Calculated properties

cubic barium palladium oxide BaPd6O8 in Fm-3m was studied in DFT (r2SCAN), where its bulk modulus B equals 139 GPa. In experiments on SrRuO3 (GdFeO3-type orthorhombic perovskite, Pnma), the saturation moment per atom is 0.32 μB (approximate). Within DFT (r2SCAN), orthorhombic monostrontium ruthenate in Cmcm is found to have a net magnetic moment μ of 0.00 μB per atom. La4ScN5 in C2/m was studied in DFT (r2SCAN), where its mean atomic volume equals 17.3 Å³/atom. Experiment gives MgSiO3 (Pnma) a shear modulus of 177 GPa (Brillouin scattering). Experiment gives MgSiO3 (phase not stated) a Young's modulus of 90 GPa (ceramic). Within DFT (r2SCAN), orthorhombic magnesium metasilicate perovskite is found to have a G of 177 GPa and a Young's modulus of 432 GPa. Within r²SCANh, triclinic Sn14Ti4RhBiO40 in P-1 is found to have a net magnetic moment μ of 0.03 μB per atom. Within DFT (r2SCAN), tetragonal strontium copper manganese nitride SrCu2MnN2 in P4/nmm is found to have a formation energy from the elements of -0.39 eV atom⁻¹. A (010) slab of orthorhombic cobalt manganese germanide Co2MnGe in Cmcm was studied in the study of adsorption in BEEF-vdW (on RPBE's structures), where its σ_BEEF-vdW(ΔE_ads(H)) equals 0.07 eV, its σ_BEEF-vdW(ΔE_ads(N)) equals 0.30 eV and its BEEF-vdW ensemble uncertainty in the adsorption energy difference between H and N equals 0.26 eV. orthorhombic BeSiAs2 in Pca2_1 was studied in r²SCAN+rVV10, where its mean atomic volume equals 18.8 Å³/atom. In experiments on TaAl3 (phase not stated), the work function is 3 eV (1500 K, approximate). A (110) slab of D022 tantalum trialuminide in I4/mmm was studied in DFT (r2SCAN), where its E_vac − EF equals 4.03 eV. monoclinic iron chromium oxide Fe2Cr3O12 in P2_1/c was studied in r²SCAN+U+rVV10, where its net magnetic moment μ equals 0.00 μB per atom. Within hybrid DFT (HSE06), SnONH in R3m is found to have a computed minimum vertical gap between the valence and conduction bands of 3.42 eV. Within DFT (LDA), Mg2Ta2C3 in R-3m is found to have a formation energy from the elements of -0.26 eV atom⁻¹. Y2Os3Si5 in Pnnm was studied in DFT (r2SCAN), where its G equals 104 GPa and its Young's modulus equals 261 GPa. Within r²SCAN+rVV10, orthorhombic Mg6Sb2Te3 in Imm2 is found to have a G of 15 GPa and a Young's modulus of 40 GPa. Within DFT (r2SCAN), a (201) slab of tetragonal Mg-Pt compound MgPt in P4/mmm is found to have a γ_surf of 1.67 J m⁻². Within DFT (r2SCAN), Na2AgSb in Cmcm is found to have a ρ of 4.36 g/cm3, an energy relative to the most stable decomposition products of -35 meV/atom and a cohesive energy Ec of 2.34 eV atom⁻¹. Within DFT (r2SCAN), Zr5O2 in C2/c is found to have a formation energy from the elements of -1.71 eV atom⁻¹. Within DFT (r2SCAN), tetragonal Nb-Be compound Nb3Be2 in P4/mbm is found to have a ρ of 6.92 g/cm3, an energy relative to the most stable decomposition products of -13 meV/atom, a cohesive energy Ec of 5.53 eV atom⁻¹ and an electronic DOS g(EF) of 0.85 per eV per atom. Within hybrid DFT (HSE06), Nd2Zr2O7 in Fd-3m (remark: 4f levels left out) is found to have a computed bandgap of 5.12 eV. tetragonal TaSnGaBa2ON2 in P4/nmm was studied in DFT (r2SCAN), where its mean atomic volume equals 19.9 Å³/atom. Within DFT (r2SCAN), hexagonal tantalum selenide Ta3Se4 in P6_3/m is found to have a mean atomic volume of 21.7 Å³/atom. Within r²SCAN+rVV10, triclinic AlNaSiTeSe2S in P1 is found to have a G of 10 GPa and a Young's modulus of 26 GPa. ZnAl2SnN4 in Pc was studied in DFT (r2SCAN), where its formation energy from the elements equals -0.86 eV atom⁻¹. As measured, BiF3 (phase not stated) has a density of 8.3 g/cm³ and a cohesive energy of 3.47 eV per atom (heats of formation). BiF3 in Pnma was studied in DFT (r2SCAN), where its ρ equals 7.94 g/cm3, its energy relative to the most stable decomposition products equals -319 meV/atom and its cohesive energy Ec equals 3.82 eV atom⁻¹. Within DFT-PBEsol, Ti2AuC in P63/mmc is found to have a mean atomic volume of 13.5 Å³/atom. trigonal Pd8Rh9Mn4Mg12Sr2 in P-3m1 was studied in r²SCAN+rVV10, where its mean atomic volume equals 16.7 Å³/atom. Measurements on UB2 (P6/mmm) find a bulk modulus of 216 GPa. Within DFT-PBEsol, hexagonal uranium diboride in P6/mmm is found to have a bulk modulus B of 225 GPa. A (10-11) slab of γ2-Al8Mn5 in R3m was studied in BEEF-vdW, on RPBE's structures, where its BEEF-vdW hydrogen adsorption energy E_ads equals -0.19 eV, its BEEF-vdW sulfur adsorption energy E_ads equals -2.55 eV and its hydrogen adsorption energy minus sulfur adsorption energy with the BEEF-vdW functional equals 2.36 eV. hexagonal calcium tin oxide Ca3SnO in P6_3/mmc (elements: metals) was studied in DFT (r2SCAN), where its minimum site-exchange energy of two unlike atoms equals 6.47 eV. Within PET-MAD corrected by r²SCAN+rVV10, by classical dynamics, orthorhombic strontium tantalum fluoride Sr3TaF11 in Cmce (element: F, temperature: 800, vacancies: 0) is found to have a log₁₀ of the MD-simulated 800 K F self-diffusivity D* (defect-free lattice, DFT-corrected machine-learning potential, may be an upper limit) of -5.93 cm²/s, a log F-ion conductivity (or upper bound) of the defect-free crystal at 800 K of -1.26 log₁₀ of S/cm and an Ea for F diffusion (perfect lattice, DFT-corrected MLIP-MD) of 0.31 eV. When Ba2CoWO6 (Fm-3m) is measured, the volume is 13.30 Å³/atom (diffraction). Within r²SCAN+U, cubic barium cobalt tungsten oxide Ba2CoWO6 in Fm-3m is found to have a mean atomic volume of 13.4 Å³/atom. Within DFT (r2SCAN), trigonal calcium aluminum carbide CaAl2C2 in P-3m1 is found to have a ρ of 3.02 g/cm3 and a cohesive energy Ec of 5.25 eV atom⁻¹.